Calculated properties

As measured, TiSe2 (P-3m1) at ambient pressure has a volume of 21.80 Å³/atom (diffraction). We ran PBE+D3(BJ) on 1T-titanium diselenide (under an applied pressure of 4.5 GPa) and found that its mean atomic volume is 18.9 Å3/atom.
We ran PBEsol on MnCo (R$\bar{3}$m, rhombohedral) (remark: doubtful) and found that its mean atomic volume is 10.1 Å3/atom.
When AgLiS (P4/nmm, tetragonal) is calculated with MACE-MPA-0 (machine-learned potential), the mean atomic volume is 16.5 Å3/atom.
When SiC (R3m) is measured, the volume is 10.33 Å³/atom (diffraction). When silicon carbide (P3m1, trigonal) is calculated with GFN1-xTB (tight binding), the mean atomic volume is 11.8 Å3/atom.
We ran Tersoff (force field) on GeSi$_2$ (C2/m, monoclinic) (uniaxial strain ε = -1.5% along [100]) and found that its mean atomic volume is 20.7 Å3/atom.
We ran PBEsol on Sn6SiC5 (Cm) (at 6 GPa) and found that its mean atomic volume is 16.0 Å3/atom.
When ZnSnO$_2$ (P3m1, trigonal) is calculated with r2SCAN, the mean atomic volume is 16.3 Å3/atom.
We ran PET-OMat-S (machine-learned potential) on VTaC$_2$ (P4/mmm, tetragonal) and found that its mean atomic volume is 10.3 Å3/atom.
We ran PBE+D3 on SnSiC$_2$ (P$\bar{4}$m2, tetragonal) ((110)-plane biaxial strain: -3%) (remark: doubtful) and found that its mean atomic volume is 12.5 Å3/atom.
We ran PBEsol on NbZr$_2$HfSe$_8$ (R3m, rhombohedral) (under an applied pressure of 4 GPa) and found that its mean atomic volume is 19.6 Å3/atom.
We ran r2SCAN on In$_3$AlP$_4$ (P$\bar{4}$3m, cubic) and found that its mean atomic volume is 24.3 Å3/atom.
Experiment gives SnCs2Se3 (C2/m) a volume of 41.20 Å³/atom (diffraction). We ran PBEsol on SnCs$_2$Se$_3$ (C2/m, monoclinic) and found that its mean atomic volume is 39.3 Å3/atom.
We ran PET-MAD-S 1.6+D3(BJ) (machine-learned potential) on WSSe (R3m, rhombohedral) (under an applied pressure of 3 GPa) and found that its mean atomic volume is 18.1 Å3/atom.
As measured, unstrained BN (P63/mmc) has a volume of 9.04 Å³/atom (diffraction). We ran LDA on h-BN (P63/mmc) (+0.8% uniaxial strain along [11-20]) and found that its mean atomic volume is 8.8 Å3/atom.
We ran PET-OMAD-S+D3(BJ) (machine-learned potential) on BaPbTi2O6 (Amm2) and found that its mean atomic volume is 12.2 Å3/atom.
We ran MACE-MPA-0 (machine-learned potential) on LaAlTa2O8 (C2) and found that its mean atomic volume is 13.5 Å3/atom.